Q: What does r2SCAN give for LuCuSnS3 (P21/m)?
A: The volume is 21.2 Å³/atom.

Task: estimate the HSE06 result for Sc₂SiS (R3̄m).
Answer: lowest optical phonon at the zone centre (negative if imaginary) 190.0 cm⁻¹

Task: estimate the r2SCAN result for CrB-type calcium monosilicide (uniaxially strained by -1% along [100]).
Answer: phonon-limited resistivity at 300 K 34.3 μΩ cm
In the lab, unstrained CaSi (CrB type, Cmcm) shows a resistivity of 61.8 μΩ cm (300 K, four-point van der Pauw).

Task: estimate the rVV10 result for Ba₃GeO₅ (P4̄3m) (remark: doubtful).
Answer: hole mass (harmonic mean over directions) 1.063 m_e

Q: What does r2SCAN give for MgIn3O (Pm-3m) (remark: without LO-TO splitting)?
A: The highest zone-center phonon frequency is 136 cm-1.

Task: estimate the TPSS result for Fe4SiGe3 (Im-3m).
Answer: energy of mixing from FeSi and FeGe in the Pm-3m structure 31.21 meV/atom

Q: What does HSE06 give for VCo3Ga4 (P4/mmm)?
A: The density of states within about 0.2 eV of the Fermi level is 0.280 states/eV per atom, the shear modulus (Hill average) is 96.30 GPa, the Young's modulus (Hill average) is 247.3 GPa, the elastic constant C11 is 320.6 GPa, the elastic constant C12 is 112.4 GPa and the elastic constant C13 is 153.4 GPa.

Q: What does r2SCAN give for GdTeCl (P4/nmm)?
A: The volume is 26.1 Å³/atom.

Q: What does PBEsol give for Cu3In (I4/mmm)?
A: The lowest optical phonon at the zone centre (negative if imaginary) is 107.1 cm⁻¹, the resistivity from phonons at 300 K (in the basal plane) is 4.090 μΩ cm, the resistivity from phonons at 300 K (along c) is 4.657 μΩ cm, the electron-phonon coupling constant λ is 0.292 and the electrons' mean free path at 300 K is 18.42 nm.

Q: What does r2SCAN give for CsNaMg2As2 (P4mm)?
A: The mean electron effective mass is 0.18 m_e.

Q: What does TM give for Mn₆N (P3̄1m)?
A: The density of states within about 0.2 eV of the Fermi level is 1.081 states/eV per atom.

Q: What does PBEsol give for WNi2 (P6/mmm) (remark: without LO-TO splitting)?
A: The highest zone-center phonon frequency is 329 cm-1.

Task: estimate the HSE06+D3 result for In2Se2BrI (Cm).
Answer: calculated smallest direct gap 2.332 eV

Q: What does HSE06 give for Ta₃NaRb₂O₉ (P3̄m1) (at the lattice parameters of K₂NaTa₃O₉)?
A: The calculated band gap is 3.60 eV.

Task: estimate the PBEsol result for NaCsPH (P3m1) (pressurized to 2 GPa).
Answer: volume 23.7 Å³/atom

Q: What does r2SCAN give for SnGeSi₄ (P3m1) (uniaxially strained by -0.8% along [0001])?
A: The mean transverse strain is 0.146 %.

Q: What does LDA give for PtIr (P4/nmm)?
A: The volume is 14.2 Å³/atom.

Q: What does PET-OMat-S+D3(BJ) (machine-learned potential) give for silicon carbide (Imm2) (-1.5% isotropic strain within the (001) plane)?
A: The volume is 10.9 Å³/atom.
Experimentally, unstrained SiC (27-layer polytype, R3m) has a volume of 10.34 Å³/atom (diffraction).

Task: estimate the LDA result for VHfSe₂Te₂ (P3̄m1).
Answer: volume 22.6 Å³/atom

Q: What does rev-vdW-DF2 give for Zr3SSe5 (P3m1) (remark: doubtful: it includes the strain energy of another functional's geometry)?
A: The formation energy is -1.44 eV/atom.

Task: estimate the r2SCAN result for SnLi₂Rb₂O₄ (C2/m).
Answer: density 4.991 g/cm³, mean distance to the nearest neighbour 2.157 Å, lattice constant a 12.10 Å, lattice constant b 3.321 Å, lattice constant c 6.436 Å and β of the conventional cell 109.0 °

Task: estimate the PBEsol+U result for Sn₃AgBa (I4mm).
Answer: volume 28.0 Å³/atom

Q: What does DSH give for Pb₂CsFrF₆ (Fm3̄m)?
A: The calculated band gap is 5.51 eV.

Q: What does HSE12 give for Nb₂LiNaS₄ (P3̄m1)?
A: The calculated band gap is 1.29 eV.